According to GW (G₀W₀@PBE), CsPbBr2I in P4/mmm (-0.8% biaxial strain in the (100) plane) has a theoretical smallest direct gap of 2.008 eV. When unstrained LiGaO2 (Pna21) is measured, the volume is 10.75 Å³/atom (diffraction). At the r²SCAN level, alpha-LiGaO2 in R-3m (+1.2% uniaxial strain along [11-20]) shows a volume of 8.9 Å³/atom. As measured, CoPt (CuAuI type, P4/mmm) has an ordered moment of 1.6 μB (for Co, atomically ordered). According to DFT-LDA, orthorhombic CoPt in Pmma has a density of states within about 0.2 eV of the Fermi level of 1.043 states/eV per atom, a mean Fermi velocity of 3.175 10⁵ m/s, a spin polarisation near the Fermi level of -57.45 % and a largest spin moment on one atom of 1.898 μB. At the PBE+rVV10L level, hexagonal manganese(II) telluride (MnTe) in P63/mmc ((11-20) plane strained biaxially by +1.5%, remaining dimensions unchanged) shows a magnetic moment of 0.00 μB/atom. According to PBE+D3(BJ), tetragonal Ba2PbSnH8 in P4mm has a volume of 15.2 Å³/atom. At the r²SCAN level, tetragonal Sr3SnTiO7 in I4mm (remark: doubtful: it includes the strain energy of another functional's geometry) shows a formation energy of -3.01 eV/atom. According to GGA-PBEsol, cubic LiCaBi in F-43m has a lowest optical phonon at the zone centre (negative if imaginary) of 169.1 cm⁻¹. At the DFT-LDA level, trigonal CoCuIn in P3m1 shows a volume of 13.2 Å³/atom.